{"compound": "orthorhombic BeAlB4", "space_group": "Cmcm, No. 63", "method": "DFT-r2SCAN", "width of the hyperbolic range of photon energy [eV]": 0.00, "chroma C*": 3, "lightness L*": 72, "redness a*": -1, "yellowness b*": -3, "least plasma energy over polarisations [eV]": 4.13}
{"compound": "rhombohedral Bi2CuFeO6", "space_group": "R3, No. 146", "method": "r²SCAN+U", "formation energy [eV/atom]": -1.24}
{"compound": "trigonal NaLiSi12C12", "space_group": "P3m1, No. 156", "method": "DFT-r2SCAN", "density [g/cm³]": 2.94, "cohesive energy [eV/atom]": 6.00}
{"compound": "tetragonal K4PbGe3", "space_group": "P-4b2, No. 117", "method": "DFT-r2SCAN", "lattice thermal conductivity along a at 300 K by the Boltzmann equation in r2SCAN [W/(m K)]": 0.27, "lattice thermal conductivity along b at 300 K by the Boltzmann equation in r2SCAN [W/(m K)]": 0.27, "lattice thermal conductivity along c at 300 K by the Boltzmann equation in r2SCAN [W/(m K)]": 0.22, "free path beyond which half of the heat is carried at 300 K by the Boltzmann equation in r2SCAN [nm]": 11.4, "mean lattice thermal conductivity with one isotope of each element at 300 K by the Boltzmann equation in r2SCAN [W/(m K)]": 0.25, "share of the heat-carrying phonons' scattering that is by four-phonon collisions at 300 K by the Boltzmann equation in r2SCAN [%]": 10.9}
{"compound": "hexagonal Sc2O2S", "space_group": "P63/mmc, No. 194", "experiment": "volume 13.43 Å³/atom (diffraction)", "method": "DFT-r2SCAN", "volume [Å³/atom]": 13.6}
{"compound": "hexagonal ZnNi4O8", "space_group": "P63mc, No. 186", "method": "r²SCAN+U", "calculated band gap [eV]": 0.17}
{"compound": "cubic Nb6IrAl (110)", "space_group": "Pm-3, No. 200", "method": "DFT-r2SCAN", "surface energy [J/m2]": 2.73}
{"compound": "monoclinic RbBi(CO3)2", "space_group": "P21, No. 4", "method": "DFT-HSE06", "calculated least direct gap [eV]": 5.58}